{"compound": "ordered Mg0.5Zn0.5O", "space_group": "R-3m", "method": "DFT-PBEsol", "cell volume per atom [Å^3/atom]": 9.5}
{"compound": "In3PAsSb", "space_group": "Cm", "method": "PBE+D4", "cell volume per atom [Å^3/atom]": 29.7}
{"compound": "Cd4Se2STe", "space_group": "Pmm2", "system": "+1.5% uniaxial strain along [100]", "method": "DFT (r2SCAN)", "cell volume per atom [Å^3/atom]": 29.5}
{"compound": "InVNAs", "space_group": "P3m1", "method": "PET-OMat-S (machine-learned potential)", "cell volume per atom [Å^3/atom]": 18.0}
{"compound": "BaSrSn2S6", "space_group": "P-6m2", "method": "DFT-PBE", "cell volume per atom [Å^3/atom]": 26.7}
{"compound": "ordered Al1.5Ga0.5O3", "space_group": "R3", "method": "DFT-PBEsol", "cell volume per atom [Å^3/atom]": 8.8}
{"compound": "ThBiSe", "space_group": "P4/nmm", "method": "SevenNet-l3i5 (machine-learned potential)", "cell volume per atom [Å^3/atom]": 28.7}
{"compound": "Mg3Al2S6", "space_group": "R3", "method": "SevenNet-l3i5 (machine-learned potential)", "cell volume per atom [Å^3/atom]": 23.6}
{"compound": "WMoO6", "space_group": "Amm2", "system": "+2% biaxial strain in the (001) plane", "method": "DFT (r2SCAN)", "cell volume per atom [Å^3/atom]": 14.4}
{"compound": "MgGeO3", "space_group": "C2/m", "system": "-1% biaxial strain in the (001) plane", "method": "rigid-ion Morse (force field)", "cell volume per atom [Å^3/atom]": 10.9, "measured": "unstrained MgGeO3 (C2/c): volume 10.88 Å³/atom (293 K, diffraction)"}
{"compound": "Al2CS", "space_group": "R3m", "system": "+0.5% uniaxial strain along [1-100]", "method": "DFT-PBEsol", "cell volume per atom [Å^3/atom]": 15.4}
{"compound": "K2PtF6", "space_group": "P-3m1", "method": "DFT-PBE", "cell volume per atom [Å^3/atom]": 16.1, "measured": "volume 14.81 Å³/atom (diffraction)"}
{"compound": "Fe2PtNi", "space_group": "I4/mmm", "method": "PET-OMat-S (machine-learned potential)", "cell volume per atom [Å^3/atom]": 11.8}
{"compound": "PdFe3", "space_group": "R-3m", "method": "EAM (force field)", "cell volume per atom [Å^3/atom]": 12.7, "measured": "PdFe3 (Pm-3m): volume 13.91 Å³/atom (diffraction)"}
{"compound": "Ge5C3", "space_group": "Cm", "method": "PET-MAD-S 1.6 (machine-learned potential)", "cell volume per atom [Å^3/atom]": 14.5}
{"compound": "LaCuSTe", "space_group": "P2_1/c", "system": "-1.5% biaxial strain in the (010) plane", "method": "PBE+D3", "cell volume per atom [Å^3/atom]": 23.0, "measured": "unstrained LaCuSTe (P21/c): volume 23.46 Å³/atom (153 K, diffraction)"}
{"compound": "Mg2Cd4Se3Te3", "space_group": "P3m1", "system": "-2.4% uniaxial strain along [11-20]", "method": "DFT-PBEsol", "cell volume per atom [Å^3/atom]": 30.2}
{"compound": "MgAl2", "space_group": "Fd-3m", "method": "PET-OMAD-S (machine-learned potential)", "cell volume per atom [Å^3/atom]": 18.6}
{"compound": "TaNbO5", "space_group": "Pmn21", "method": "SevenNet-l3i5 (machine-learned potential)", "cell volume per atom [Å^3/atom]": 14.4}
{"compound": "ordered Si0.5Ge0.5", "space_group": "C2/c", "system": "at 1.5 GPa", "method": "MACE-MPA-0 (machine-learned potential)", "cell volume per atom [Å^3/atom]": 21.3}
{"compound": "WReO6", "space_group": "P4/mmm", "system": "-0.75% biaxial strain in the (001) plane", "method": "SevenNet-0 (machine-learned potential)", "cell volume per atom [Å^3/atom]": 13.8}
{"compound": "bct Sn", "space_group": "I4/mmm", "method": "PET-OMat-S (machine-learned potential)", "remark": "doubtful: it relaxed to a cell whose proportions differ from the given one's by over 8%", "cell volume per atom [Å^3/atom]": 27.9, "measured": "volume 29.51 Å³/atom (diffraction)"}
{"compound": "Ti3W3Ru7", "space_group": "R3m", "system": "-2.4% biaxial strain in the (0001) plane", "method": "PET-OMat-S (machine-learned potential)", "cell volume per atom [Å^3/atom]": 14.9}
{"compound": "RuRh2CoAl4", "space_group": "P4mm", "system": "-0.75% biaxial strain in the (001) plane", "method": "MACE-MPA-0 (machine-learned potential)", "cell volume per atom [Å^3/atom]": 13.0}